[GGA-PBEsol] Cr3Si (space group Fm-3m), under biaxial strain of +3% in the (110) plane, other dimensions fixed (remark: doubtful): average distance from each atom to its closest neighbor = 2.470 Å, shortest Cr–neighbor distance in the first coordination shell = 2.468 Å, largest Cr–ligand distance in the first coordination shell = 2.524 Å
[PET-OMAD-S (machine-learned potential)] Na2SnPbI6 (space group P4/m): elastic constant C11 = 22.65 GPa, elastic constant C12 = 23.60 GPa, elastic constant C13 = 5.49 GPa, elastic constant C33 = 53.59 GPa, elastic constant C44 = -2.34 GPa
[PET-OMat-S (machine-learned potential)] In3Ga2Al2P7 (space group R3m): ΔHf = -0.37 eV per atom
[GGA-PBE] Cd5MnSe2Te4 (space group Cm): cell volume per atom = 33.2 Å^3/atom
[MACE-MPA-0 (machine-learned potential)] D022 HfAl3: cell volume per atom = 16.9 Å^3/atom
[GGA-PBEsol] IrNiSi4 (space group P4/mmm): elastic constant C33 = 244.0 GPa, elastic constant C44 = 74.73 GPa, Poisson's ratio νH in the Hill approximation = 0.369, longitudinal sound velocity vl (polycrystalline) = 5.937 km s⁻¹, polycrystalline transverse sound velocity = 2.706 km s⁻¹, Debye characteristic temperature from elastic data = 375.8 K
[r²SCAN] ZnBC (space group P-6m2): density ρ = 4.580 g/cm3, average distance from each atom to its closest neighbor = 1.924 Å, cell parameter a = 2.679 Å, length of lattice vector c = 5.144 Å, ⟨dNN⟩ (Zn site, 18-fold coordination) = 2.894 Å
[PET-OMAD-S (machine-learned potential)] ZrNbB4 (space group P6/mmm): ΔHf = -0.95 eV per atom
[r²SCAN] Ge2SiC (space group P-4m2), (100) biaxial strain, ε = -2%: length of lattice vector c = 5.045 Å, density ρ = 4.832 g/cm3, average distance from each atom to its closest neighbor = 2.123 Å, shortest Ge–neighbor distance in the first coordination shell = 2.055 Å, largest Ge–ligand distance in the first coordination shell = 2.304 Å, out-of-plane strain ε⊥ for the (100) orientation = 1.108 %
[GGA-PBE] Sr2ZrMnO6 (space group P4/mmm) (remark: not the ground state; doubtful): N(E) within ~0.2 eV of EF = 0.171 states/eV per atom, degree of spin polarisation around EF = 65.12 %
[GGA-PBE] CaMnPt6Al3 (space group P63/mmc): cell parameter a = 8.497 Å, length of lattice vector c = 5.752 Å
[GGA-PBE] Hf3N2 (space group R3m): cell volume per atom = 14.0 Å^3/atom
[PBEsol+D3(BJ)] layered hexagonal AlN (space group P63/mmc), at 10 GPa: theoretical lowest direct band-gap energy E_dir = 3.792 eV; vs expt.: AlN (F-43m): smallest direct gap = 5.93 eV (film, spectroscopic ellipsometry)
[AM05+SOC] hcp Ir (space group P63/mmc), under biaxial strain of +2% in the (0001) plane, other dimensions fixed (remark: doubtful): mean magnitude of the group velocity on the Fermi surface = 4.411 10⁵ m/s
[DFT-LDA] WMo3O12 (space group Pm), +2.25% shear strain between [010] and [100]: CBM effective mass = 0.85 m_e
[DFT-LDA] ordered WSe0.5Te1.5 (space group C2/m): cell volume per atom = 23.3 Å^3/atom